DFT results

Cs₂Na₂Sb₂O₅ [Cm, No. 8] by MACE-MPA-0 (machine-learned potential) (remark: without LO-TO splitting) => highest optical phonon frequency at Γ 678 1/cm
BaPr₂CoS₅ [I4/mcm, No. 140] by DFT (PBE) => formation energy per atom -1.95 eV per atom
ordered In₀.₅Ga₀.₅N [P4̄m2, No. 115] by r2SCAN+D3(BJ) => computed direct band gap 0.675 eV [experiment: In0.5Ga0.5N (alloy, wurtzite, P63mc): band gap = 1.75 eV (film, 295 K, optical absorption)]
LiPt [Pm-3m] by DFT (r2SCAN) => stiffness matrix element C44 71.83 GPa, VRH Poisson's ratio 0.326, longitudinal sound velocity vl (polycrystalline) 3.760 km s⁻¹, S-wave velocity of the polycrystalline material 1.911 km s⁻¹, θD from elastic constants 273.2 K
La₂ScAlO₆ [C2/m, No. 12] by DFT (r2SCAN) => computed VBM–CBM gap 4.49 eV
C, 2D sheet, biaxially strained in plane by -1% by DFT (PBEsol) => computed VBM–CBM gap 0.00 eV
ordered In₀.₅Ga₀.₂₅Al₀.₂₅N [I4̄, No. 82], -1.5% isotropic strain within the (001) plane by GFN1-xTB (tight binding) => volume 14.5 A^3/atom
MnCoNi6 [P4/mmm], -1.6% biaxial strain in the (001) plane by AM05 => DOS(EF) 1.192 states/eV per atom, spin polarisation near the Fermi level -63.08 %, maximum spin magnetic moment on a single atom 3.016 μB
NaInF₄ [R3̄m, No. 166] by DFT (PBEsol) => G_Hill 26.34 GPa, polycrystalline Young's modulus (Hill) 69.39 GPa, stiffness matrix element C11 114.3 GPa, stiffness matrix element C12 66.51 GPa, stiffness matrix element C13 36.46 GPa
RhCo [P6̄m2, No. 187], -1.2% isotropic strain within the (101̄0) plane by DFT (PBEsol) => lowest zone-center optical phonon frequency (negative if imaginary) 166.1 1/cm
Sc₂Al₅BN₈ [P3m1, No. 156] by DFT (PBE) (remark: doubtful) => CBM effective mass 1.08 mₑ
ordered In₀.₆Al₀.₄P [R3m, No. 160], -1.2% isotropic strain within the (0001) plane by DFT (PBE) => εzz (z normal to the (0001) plane) 0.651 %